Simulation summary

We ran DFT-LDA on orthorhombic CTeZn$_3$ in Pmmm and found that its volume per atom is 16.7 Å3/atom.

When trigonal Au$_2$CuSn$_3$ in P$\bar{3}$m1 (+2% uniaxial strain parallel to [1$\bar{1}$00]) is calculated with GGA-PBEsol, the volume per atom is 21.2 Å3/atom.

When TaMo2ReS8 in Pmm2, no. 25 (+1% biaxial strain parallel to (010)) is calculated with PBE+D3(BJ), the volume per atom is 17.8 Å3/atom.

When Cu2PbTiO4 in I-4m2 (at 20 GPa) is calculated with GGA-PBEsol, the volume per atom is 11.2 Å3/atom.

When tetragonal AgHf$_2$LaO$_6$ in P4/mmm (at 8 GPa) is calculated with CHGNet 0.3.0 (machine-learned potential), the volume per atom is 13.2 Å3/atom.

When rhombohedral Al$_4$InP$_5$ in R3m (-1% uniaxial strain parallel to [0001]) is calculated with SevenNet-l3i5 (machine-learned potential), the volume per atom is 21.7 Å3/atom.

When Mg2Zn3O5 in R3m (-3% uniaxial strain along [0001]) is calculated with PBEsol+D3, the volume per atom is 11.6 Å3/atom.

When hexagonal NNb in P$\bar{6}$2m is calculated with PET-OMAD-S (machine-learned potential), the volume per atom is 11.3 Å3/atom. In the lab, NNb (Fm-3m) shows a volume of 10.57 Å³/atom (diffraction).